Simulation summary

| crystal | space group | case | measured | theory | remark | V/N [Å³ per atom] |
|---|---|---|---|---|---|---|
| Pt6Al2B | Fm-3m | - | - | r2SCAN meta-GGA | - | 14.4 |
| hexagonal InFeO3 | - | - | volume = 11.67 Å³/atom (296 K, diffraction) | MACE-MPA-0 (machine-learned potential) | not the ground state | 12.4 |
| WV2C3 | Cm | - | - | HSE06 hybrid DFT | - | 9.5 |
| Cu2ZnGeTe4 | I-4 | ε_biax = -0.5% in the (110) plane | - | HSE06 hybrid DFT | - | 27.3 |
| HfIr | P4/mmm | - | - | AM05 | - | 16.8 |
| TaCr2 | Fd-3m | - | TaCr2 (P63/mmc): volume = 14.11 Å³/atom (diffraction) | DFT (PBEsol) | - | 13.4 |
| NbV2 | Fd-3m | - | - | r2SCAN+rVV10 | - | 15.0 |
| LaTi3 | P-6m2 | - | - | HSE06 hybrid DFT | - | 20.8 |
| post-perovskite MgGeO3 | Cmcm | +0.75% uniaxial strain along [010] | unstrained MgGeO3 (C2/c): volume = 10.88 Å³/atom (293 K, diffraction) | rigid-ion Morse (force field) | - | 9.4 |
| CuAg2C3N3S3 | Cm | - | - | SevenNet-0 (machine-learned potential) | - | 21.3 |
| SrH2 | Fm-3m | - | SrH2 (Pnma): volume = 14.93 Å³/atom (293 K, diffraction) | DFT (PBEsol) | - | 16.2 |
| IrAg2CuAl4 | P3m1 | - | - | HSE06 hybrid DFT | - | 15.8 |